Tl2BiP2S7 (C2/c): theory against experiment

Volume
- experiment: 25.30 Å³/atom (175 K, diffraction)
- calculated, rVV10: 26.11 Å³/atom
- calculated, DFT (r2SCAN): 26.63 Å³/atom
- calculated, SCAN: 26.24 Å³/atom
- calculated, DFT-PBE: 28.31 Å³/atom
- calculated, hybrid DFT (HSE06): 27.68 Å³/atom
- calculated, DFT-PBEsol: 25.26 Å³/atom
- calculated, PBE0: 27.58 Å³/atom
- calculated, AM05: 27.1 Å³/atom
- calculated, BEEF-vdW: 28.44 Å³/atom
- calculated, HSEsol: 25.58 Å³/atom
- calculated, LAK: 27.89 Å³/atom
- calculated, DFT (LDA): 23.67 Å³/atom
- calculated, rev-vdW-DF2: 25.62 Å³/atom
- calculated, r2SCAN+rVV10: 25.35 Å³/atom